Calculated properties

When SiC (4H, P63mc) is measured, the band gap is 3.27 eV. When SiC [P3m1, trigonal] is calculated with r2SCANh, the computed electronic band gap is 2.69 eV.
We ran DD-r2SCANH on Al3P2As [Imm2] (at 3 GPa) and found that its computed electronic band gap is 2.30 eV.
We ran r2SCAN+D3(BJ)-ATM on Pt4CuAgGa2 [Cmmm] and found that its computed electronic band gap is 0.00 eV.
When WNb$_{2}$Mo$_{5}$ [I4/mmm, tetragonal] is calculated with HSE06 hybrid DFT, the computed electronic band gap is 0.00 eV.
We ran r2SCAN meta-GGA on Ga$_{7}$P$_{2}$AsSb$_{4}$ [R3m, rhombohedral] and found that its computed electronic band gap is 0.00 eV.
We ran DFT (PBEsol) on Sr2SiO4 [Fddd] and found that its computed electronic band gap is 4.01 eV.
We ran r2SCAN meta-GGA on Ga$_{3}$AlNSb$_{3}$ [Pmm2, orthorhombic] and found that its computed electronic band gap is 0.00 eV.
In the lab, LiF (Fm-3m) shows an optical gap of 12.61 eV (at an unstated temperature). When LiF [Fm-3m] is calculated with HSEsol, the computed electronic band gap is 11.44 eV.
When Na$_{2}$SnGeCl$_{6}$ [R3, rhombohedral] (-1% uniaxial strain along [1-100]) is calculated with GLLB-SC, the computed electronic band gap is 5.80 eV.
When SnSi$_{7}$ [Cm, monoclinic] (+1.6% biaxial strain in the (001) plane, other dimensions held) is calculated with SCAN, the computed electronic band gap is 0.54 eV.
When Sn$_{3}$Si$_{2}$C$_{3}$ [Fmm2, orthorhombic] (on the lattice of Ge3Si2C3) is calculated with WC, the computed electronic band gap is 0.00 eV.
Experimentally, unstrained Ag (Fm-3m) has a band gap of 0 eV (a metal, no gap). We ran HSE06 hybrid DFT on 4H hexagonal Ag (+2% biaxial strain in the (0001) plane) and found that its computed electronic band gap is 0.00 eV.